First-principles data

YScGaN3 [P3m1] by PET-MAD-S 1.6 (machine-learned potential) => elastic constant C$_{44}$ 84.82 GPa, Poisson's ratio (Voigt–Reuss–Hill average) 0.305, longitudinal sound velocity v$_l$ (polycrystalline) 7.181 km/s, shear sound speed (polycrystalline) 3.801 km/s, Debye temperature derived from elastic moduli 557.0 K
hexagonal tantalum phosphide [No. 187] by PET-OMat-S (machine-learned potential) => cell volume per atom 15.9 Å^3/atom
In2LiGe [F-43m] by r2SCAN (remark: doubtful) => average DOS within approximately ±0.2 eV of the Fermi level 0.481 states/eV per atom, avg. Fermi velocity v$_F$ 8.334 10⁵ m/s
monoclinic ZrMoS$_4$ [No. 8] by r2SCAN+D3(BJ) => cell volume per atom 19.7 Å^3/atom
orthorhombic TaTi$_2$Al$_6$ [No. 21], at 20 GPa by EAM (force field) => cell volume per atom 15.0 Å^3/atom
zinc aluminate spinel [No. 227] by LDA (remark: doubtful) => directionally averaged hole effective mass (harmonic mean) 0.898 m₀
tetragonal RbLaTiO$_4$ [No. 107], fixed KLaTiO$_4$ cell by r2SCAN+rVV10 => calculated band gap 2.21 eV
tetragonal ordered Sn$_{0.5}$Ge$_{0.5}$O$_2$ [No. 119] by HSE06 => calculated band gap 2.67 eV
C15 ZrV2 [Fd-3m] by PBEsol => total DOS at the Fermi energy 2.046 states/eV per atom
tetragonal lanthanum scandate [No. 140] by PW91 => calculated band gap 3.31 eV [lab value: LaScO3 (Pnma): band gap 6.0 eV (onset of optical conductivity)]
orthorhombic In$_3$PAs$_2$ [No. 44] by GFN1-xTB (tight binding) => wavenumber of the lowest-lying optical phonon at the Brillouin zone centre (negative if imaginary) 26.45 cm^-1
monoclinic Hf$_2$Ta$_3$C$_5$ [No. 12], -3% strain along [010], no Poisson relaxation by PBE => mean distance to the closest neighbouring atom 2.207 Å, shortest Hf nearest-neighbour distance 2.207 Å, longest Hf–X distance (X = first-shell neighbor) 2.304 Å
SrTaNb2O6 [Amm2], +0.8% uniaxial strain along [001] by LDA => longest Nb–X distance (X = first-shell neighbor) 2.164 Å, mean transverse normal strain -0.177 %
germanium selenide, two-dimensional (2D) nanosheet, +2% in-plane biaxial strain by PET-OMAD-S (machine-learned potential) => wavenumber of the lowest-lying optical phonon at the Brillouin zone centre (negative if imaginary) 73.94 cm^-1
trigonal ScYAlN$_3$ [No. 156] by PBEsol (remark: doubtful: the gap is so narrow that the bands may be inverted) => directionally averaged hole effective mass (harmonic mean) 0.417 m₀
tetragonal NaLaAsI [No. 123] by PBE => isotropic shear modulus μ (Hill approximation) 22.07 GPa, Young's modulus (Voigt–Reuss–Hill average) 55.56 GPa, elastic constant C$_{11}$ 85.33 GPa, elastic constant C$_{12}$ 40.83 GPa, elastic constant C$_{13}$ 10.91 GPa